DFT results

Formula; Space group; Method; Static k value; measured
Ca2Nb2O7; Pna21; DFT (r2SCAN); 127.7; Ca2Nb2O7 (phase not stated): static permittivity = 46
BaCl₃Li; Imma; DFT (r2SCAN); 13.6; -
Cl₂NbS₂; C2/m; r2SCAN+rVV10; 6.4; -
LiNa₃O₅W; P1̄; DFT (r2SCAN); 10.6; -
molybdite (molybdenum trioxide); -; r2SCAN+rVV10; 15.5; static permittivity = 35 (298 K)
cubic strontium fluoride; -; hybrid DFT (HSE06); 7.2; static permittivity = 6.5 (300 K, at 500 Hz-100 GHz)
BiCdClSe₂; C2/m; r2SCAN+rVV10; 29.5; -
TlICl; I4/mmm; r2SCAN+rVV10; 14.9; -
La₂PbS₄; I4̄2d; r2SCAN+rVV10; 43.8; -
AgI₂Tl; I4/mcm; r2SCAN+rVV10; 17.0; -
H₃LiO₅Se; P1; DFT (r2SCAN); 5.6; -
ordered In₀.₅Ga₁.₅Se₃; P1; DFT (r2SCAN); 10.8; -
Cu₂LiTaTe₄; P4̄2m; DFT (r2SCAN); 7.2; -
Ag2ZnGeS4; Pmn21; r2SCAN+rVV10; 8.8; -
I₂SeSn₂; P3̄m1; r2SCAN+rVV10; 85.5; -
Li₄O₅W; P1̄; hybrid DFT (HSE06); 21.4; -
cesium tantalate (CsTaO₃); R3m; DFT (r2SCAN); 13.9; -
La₄O₄SSe; P3̄m1; DFT (r2SCAN); 16.1; -
LuZrO3F; P21; DFT (r2SCAN); 17.4; -
AgCuI₄Tl₂; I4̄2m; DFT (r2SCAN); 20.5; -
Bi₅NaS₈; C2/m; r2SCAN+rVV10; 75.0; -
Pb3I2Br4; P-3m1; r2SCAN+rVV10; 17.1; -
zinc tungstate (ZnWO₄); P2/c; DFT (r2SCAN); 17.8; static permittivity = 15 (microwave permittivity)
F₆HfPb; Fm3̄m; DFT (r2SCAN); 8.2; -
Na₃PaTe₄; I4̄3m; r2SCAN+rVV10; 20.4; -
lanthanum tantalate (LaTaO₄); Cmc2₁; DFT (r2SCAN); 47.7; LaTaO4 (monoclinic P21/c): static permittivity = 21.2 (ceramic, 300 K, infrared reflectivity fit)
Cl₆Cu₃Ho; R3; DFT (r2SCAN); 6.9; -
Cl₆NbTl; C2/c; r2SCAN+rVV10; 19.5; -
Al₂Ga₃O₁₂Sc₃; Ia3̄d; DFT (PBEsol); 20.9; -
S₆Sn₂Zr; C2/m; DFT (r2SCAN); 23.4; -
KSbTe₂; Fdd2; r2SCAN+rVV10; 23.6; -
magnesium fluoride (MgF₂); I4₁/amd; r2SCAN+rVV10; 4.3; MgF2 (phase not stated): static permittivity = 5.5 (radar frequency)